{"compound": "In2PAs", "space_group": "R3m", "method": "r2SCAN", "theoretical smallest valence-to-conduction band gap at the same k-point [eV]": 0.282}
{"compound": "WTiO5", "space_group": "Pmn2_1", "method": "r2SCAN", "theoretical smallest valence-to-conduction band gap at the same k-point [eV]": 2.142}
{"compound": "CdCl2", "space_group": "R-3m", "system": "two-dimensional crystal, layer count 1", "observed": "bulk CdCl2 (R-3m): band gap = 6.4 eV (single crystal, near-normal-incidence reflectance)", "method": "PBE+D4", "theoretical smallest valence-to-conduction band gap at the same k-point [eV]": 3.987}
{"compound": "PbCa2F6", "space_group": "P-3m1", "system": "(10-10) face, d_slab = 13.9 Å", "method": "PBE0@PBE", "theoretical smallest valence-to-conduction band gap at the same k-point [eV]": 7.032}
{"compound": "β-Y2Si2O7", "space_group": "C2/m", "method": "vdW-DF-cx", "theoretical smallest valence-to-conduction band gap at the same k-point [eV]": 4.822}
{"compound": "ReMo2NbS8", "space_group": "Pm", "system": "two-dimensional crystal, number of layers: 2", "method": "HSE06@PBE", "theoretical smallest valence-to-conduction band gap at the same k-point [eV]": 1.569}
{"compound": "wurtzite AlAs", "space_group": "P6_3mc", "observed": "AlAs (zincblende, F-43m): smallest direct gap = 3.03 eV (300 K, excitonic gap, photoluminescence)", "method": "GLLB-SC", "theoretical smallest valence-to-conduction band gap at the same k-point [eV]": 3.114}
{"compound": "MgGaInO4", "space_group": "R3m", "method": "LDA", "theoretical smallest valence-to-conduction band gap at the same k-point [eV]": 1.915}
{"compound": "BiSbSe3", "space_group": "R3m", "system": "two-dimensional crystal, number of layers: 2", "method": "LDA", "theoretical smallest valence-to-conduction band gap at the same k-point [eV]": 0.350}
{"compound": "BC2N", "space_group": "P222_1", "system": "(110) face, d_slab = 5.1 Å", "method": "PBE", "theoretical smallest valence-to-conduction band gap at the same k-point [eV]": 1.605}
{"compound": "InGaO3", "space_group": "R-3", "observed": "InGaO3 (β-Ga2O3 type, C2/m): band gap = 3.3 eV (approximate)", "method": "PBE", "theoretical smallest valence-to-conduction band gap at the same k-point [eV]": 1.952}
{"compound": "Nb2O5", "space_group": "Pmmn", "observed": "Nb2O5 (orthorhombic, Pbam): band gap = 3.5 eV", "method": "GLLB-SC", "theoretical smallest valence-to-conduction band gap at the same k-point [eV]": 5.094}